When Sr5Nb4O15 (No. 165) is calculated with r2SCAN with spin–orbit coupling, the valence spin splitting is 0.00 meV, the valence spin splitting coefficient α is 0.00 eV Å, the conduction spin splitting is 0.00 meV and the conduction spin splitting coefficient α is 0.00 eV Å.
We ran DFT-r2SCAN on Sc4Pt2Al (No. 166) and found that its electrons per atom (filled shells, Sc 3d) is 1.8, its band centre from the Fermi level (filled shells, Sc 3d) is -2.21 eV, its electrons per atom (filled shells, Pt 5d) is 8.9, its band centre from the Fermi level (filled shells, Pt 5d) is -4.03 eV, its electrons per atom (filled shells, Al 3p) is 2.7 and its band centre from the Fermi level (filled shells, Al 3p) is -2.54 eV.
We ran DFT-HSE06 on PbBiO2Cl (Cmcm) and found that its calculated band gap is 3.08 eV. When it is measured, the optical gap is 2.45 eV (at an unstated temperature, by diffuse reflectance, on a powder).
When Ba3Tm2O5Cl2 (No. 139) is calculated with DFT-r2SCAN, the elastic constant (C11) is 150 GPa, the elastic constant (C12) is 74.5 GPa, the elastic constant (C13) is 36.8 GPa, the elastic constant (C33) is 97.9 GPa, the elastic constant (C44) is 26.8 GPa and the elastic constant (C66) is 65.5 GPa.
When SrPt5P2 (No. 71) is calculated with DFT-r2SCAN, the formation energy is -0.70 eV per atom.
When Ba2O(SO4) (No. 12) is calculated with DFT-HSE06, the calculated least direct gap is 4.98 eV and the calculated band gap with spin-orbit coupling is 4.95 eV.
We ran DFT-r2SCAN on Mg2Zn4Ga5 (No. 71) and found that its reflectance (450 nm) is 84 %, its reflectance (550 nm) is 83 %, its reflectance (633 nm) is 84 % and its reflectance (650 nm) is 84 %.
When Sc3RhPtGa3Ge (P-6) is calculated with DFT-r2SCAN, the absorption of a small sphere in water (400 to 700 nm) is 13 μm²/μm³ and the absorption of a small sphere in water (700 to 1350 nm) is 4.5 μm²/μm³.